When TaNbRu2Ir4 [Pmm2] is calculated with GGA-PBEsol, the formation energy is -0.52 eV per atom. When Cu3Pd3C2 [R32] is calculated with RPA@r2SCAN (remark: doubtful: it includes the strain energy of another functional's geometry), the formation energy is 0.40 eV per atom. When ZrTe5 [Cmcm] is calculated with HSE (remark: doubtful: it includes the strain energy of another functional's geometry), the formation energy is -0.60 eV per atom. When Y2Ru2Ga3 [C2/m] is calculated with GGA-PBEsol, the formation energy is -0.58 eV per atom. We ran GGA-PBEsol on Au2BiScSe4 [Amm2] and found that its formation energy is -0.41 eV per atom. We ran r²SCAN on MnNi2Ga [P4/mmm] (remark: not the ground state; doubtful: it includes the strain energy of another functional's geometry) and found that its formation energy is -0.32 eV per atom. Experiment gives MnNi2Ga (Fm-3m) a formation enthalpy of -119 kJ/mol (give or take 0.04, by high-temperature direct reaction calorimetry). We ran DFT-LDA on Ag4IrPtNi2Al8 [Fmm2] (remark: doubtful: it includes the strain energy of another functional's geometry) and found that its formation energy is -0.42 eV per atom. We ran RPA@r2SCAN on InLaS2 [R-3m] and found that its formation energy is -0.91 eV per atom. We ran WC on SrMn3O4 [Cmmm] (remark: doubtful: it includes the strain energy of another functional's geometry) and found that its formation energy is -1.75 eV per atom. We ran PET-OMat-S (machine-learned potential) on CaCu3InS4 [Ama2] and found that its formation energy is -0.67 eV per atom. We ran GGA-PBEsol on PtFe2CoNi [P4mm] and found that its formation energy is -0.03 eV per atom. We ran r²SCAN on Li2CdSiSe3Te [Cm] and found that its formation energy is -0.88 eV per atom. We ran r²SCAN on EuHg [Pm-3m] (input space group Pnma, No. 62) and found that its formation energy is -0.64 eV per atom. We ran optB88-vdW on Cu8Sn [I4/mmm] (remark: doubtful: it includes the strain energy of another functional's geometry) and found that its formation energy is 0.05 eV per atom. We ran mBEEF on lead niobate [Pmma] (remark: doubtful: it includes the strain energy of another functional's geometry) and found that its formation energy is -2.57 eV per atom. We ran PET-OMAD-S (machine-learned potential) on TlPbBr3 [Pnma] and found that its formation energy is -0.98 eV per atom. We ran GGA-PBEsol on BaTa3O8 [P21/m] and found that its formation energy is -2.82 eV per atom. We ran SevenNet-l3i5+D3(BJ) (machine-learned potential) on C16H22Br6F2N2Si [P-1] and found that its formation energy is -0.35 eV per atom. When Ga4AlN2Sb3 [R3m] is calculated with DFT-LDA, the formation energy is -0.02 eV per atom. We ran HSE on PtCoAl [P63/mmc] (remark: doubtful) and found that its formation energy is -0.69 eV per atom. When Mo3Pt5 [P4/mmm] is calculated with HSE, the formation energy is -0.34 eV per atom. When Li2CaMgF6 [R3] is calculated with vdW-DF, the formation energy is -3.65 eV per atom. We ran PET-OMat-S (machine-learned potential) on Zr3Pd2Ni2Bi2Sb2 [Pm] and found that its formation energy is -0.49 eV per atom. We ran SevenNet-0 (machine-learned potential) on Co6NiPd [Pm] (Pm configuration, 56% heteroatomic pairs) and found that its formation energy is 0.02 eV per atom. We ran BLYP on Ta8Pt [I4/mmm] (remark: doubtful: it includes the strain energy of another functional's geometry) and found that its formation energy is -0.17 eV per atom. When Cr6In6P2N [C2/m] is calculated with r²SCAN, the formation energy is -0.11 eV per atom. We ran MS-B86bl on ZrV2N [Cmmm] and found that its formation energy is -0.69 eV per atom. When Ag2Ir5 [I4/mmm] is calculated with r2SCAN+rVV10, the formation energy is 0.13 eV per atom. We ran MACE-MPA-0 (machine-learned potential) on cadmium metasilicate [Pnma] and found that its formation energy is -1.99 eV per atom. When CdSiO3 (monoclinic, P21/c) is measured, the formation enthalpy is -1189 kJ/mol (298 K). We ran rSCAN on Ni3Mo2Al [P4/mmm] (remark: doubtful: it includes the strain energy of another functional's geometry) and found that its formation energy is -0.19 eV per atom. We ran vdW-DF-C09 on TaIrCo2 [Amm2] (remark: doubtful: it includes the strain energy of another functional's geometry) and found that its formation energy is -0.40 eV per atom. We ran RPA@PBEsol on FePdMg2N [P4/mmm] (remark: doubtful: it includes the strain energy of another functional's geometry) and found that its formation energy is -0.37 eV per atom.